Simulation summary

cubic CoBa₂PO₆ in #225, nonmagnetic calculation by PBEsol → average volume per atom 11.2 Å³ per atom
tetragonal PbCo₂Mg in #123 by LDA → average volume per atom 14.0 Å³ per atom
orthorhombic bismuth indate (BiInO₃) in #33, +1.5% (100) biaxial strain by r2SCAN → median photon energy of the optical transitions 6.418 eV, E(ε) − E(0) 2.066 meV per atom, mean biaxial stress (tension positive) 1.807 GPa
orthorhombic Hg₂ZnSSe₂ in #36 by LDA (remark: doubtful: it includes the strain energy of another functional's geometry) → E_form -0.40 eV atom⁻¹
orthorhombic ordered LaScHf₀.₅Zr₀.₅Pt₂ in #21, shear strain of +6.75% between the [100] and [001] directions by HSEsol+SOC → calculated energy gap 0.00 eV
rhombohedral ordered Mg₀.₂Zn₀.₈Se₀.₄Te₀.₆ in #160, uniaxially strained by +2% along [11-20] by HSE06 → calculated energy gap 1.52 eV
tetragonal hafnium oxide by HSE06 → cell length a 3.576 angstrom, c-axis lattice parameter 5.185 angstrom, ρ_calc 10.54 g/cc, average nearest-neighbour interatomic distance 2.064 angstrom [lab value: HfO2 (tetragonal, P42/nmc): density = 10 g/cm³]
orthorhombic Pb₂CoLa in #63 by PET-OMat-S (machine-learned potential) → average volume per atom 25.9 Å³ per atom
tetragonal Ni₂La₃C₆ in #139 by PET-MAD-S 1.6 (machine-learned potential) (remark: without LO-TO splitting) → ω_max(Γ) 572 cm^-1
monoclinic Si₃C₄ in #12, keeping the Ge₃C₄ lattice by r2SCAN → average nearest-neighbour interatomic distance 1.768 angstrom, first-shell ⟨d⟩ at the Si site 1.959 angstrom
tetragonal ZnAuPtPd in #139 by r2SCAN+SOC → E_form -0.34 eV atom⁻¹
RuTa3 in P21/m by PBEsol (remark: doubtful: it relaxed to a cell whose proportions differ from the given one's by over 8%) → E_form -0.19 eV atom⁻¹
orthorhombic silica (SiO₂) in #19 by r2SCAN → average volume per atom 14.4 Å³ per atom [lab value: SiO2 (P3221): volume = 12.55 Å³/atom (diffraction)]
orthorhombic ZnMn₃Ca₄ in #25, pressure: 3 GPa by r2SCAN → average volume per atom 25.2 Å³ per atom
InBi4Se7 in P-3m1 by r2SCAN+D3(BJ) → cell length a 4.148 angstrom, c-axis lattice parameter 22.82 angstrom, ρ_calc 7.342 g/cc, average nearest-neighbour interatomic distance 2.876 angstrom, shortest Bi–neighbor distance in the first coordination shell 2.840 angstrom, maximum distance from Bi to its first-shell neighbors 3.117 angstrom
orthorhombic AlHg₂CuTe₄ in #31, uniaxially strained by -3% along [100] by HSE06 → calculated smallest valence-to-conduction band gap at the same k-point 0.859 eV, median photon energy of the optical transitions 4.210 eV